| formula | space group | method | volume per atom [Å3/atom] | measured |
|---|---|---|---|---|
| CuZn5S5Br | Pmc21 | r2SCAN+rVV10 | 19.9 | - |
| PaCo2Zn | Fm-3m | r²SCAN | 15.5 | - |
| V2W2O11 | C2/m | r²SCAN | 13.2 | - |
| KYZn4P4 | P-3m1 | r2SCAN+rVV10 | 20.0 | - |
| FeAl10Mo9O30 | P1 | r2SCAN+U | 11.8 | - |
| Bi2Mn(TeO6)(SeO4)2 | P-31c | r2SCAN+rVV10 | 13.9 | - |
| LiGaSn2O6 | Pnn2 | r2SCAN+rVV10 | 11.0 | - |
| LuScZrWRu4 | R3m | r²SCAN | 16.5 | - |
| sillimanite (Al2SiO5) | - | HSE06 | 10.4 | volume = 10.37 Å³/atom (diffraction) |
| Cd6Si2As5Cl5 | C2 | r2SCAN+rVV10 | 25.0 | - |
| Ta14HgTe2Se2 | P-4m2 | r2SCAN+rVV10 | 21.1 | - |
| Sc3MoO6 | R-3 | r2SCAN+U | 12.1 | - |
| Mn6In2O9 | P-31m | r2SCAN+U | 11.8 | - |
| Li3Hf2ZrIr3Si3 | P3m1 | r²SCAN | 14.6 | - |
| YBiSc2S6 | R3 | r²SCAN | 23.5 | - |
| Mo2Ga3 | P4/m | r²SCAN | 15.2 | - |
| Ti5N2 | C2/c | r²SCAN | 13.1 | - |
| BaFeO4 (barium ferrate(VI)) | Pnma | r2SCAN+U | 15.2 | volume = 15.08 Å³/atom (diffraction) |
| Ba2Cu | R3m | vdW-DF-cx | 42.2 | - |
| Ba3ZnRu2O9 | P63/mmc | r²SCAN | 13.7 | - |
| CuSi2N3 | Cc | r²SCAN | 9.7 | - |
| CsTiTaO5 | Pnma | r²SCAN | 15.5 | - |
| Ti3Sn12TeO32 | Fmmm | r2SCANh | 11.8 | - |
| K2NaTlCa4Re4O20 | Pmma | r²SCAN | 18.0 | - |